Computed values

- matlockite (ClFPb) (space group P4/nmm): RS-DDH computed minimum vertical band gap 5.181 eV; vs experimental value: band gap = 5.2 eV (single crystal, reflection spectroscopy)
- CsMgBiBr6 (space group P312): DFT-HSE06 computed minimum vertical band gap 4.485 eV
- I4Li2Mg (space group Cmmm): DFT-HSE06 computed minimum vertical band gap 4.536 eV
- PtS6SnZr (space group P3m1), +2.25% shear strain between [11-20] and [1-100]: GLLB-SC computed minimum vertical band gap 2.010 eV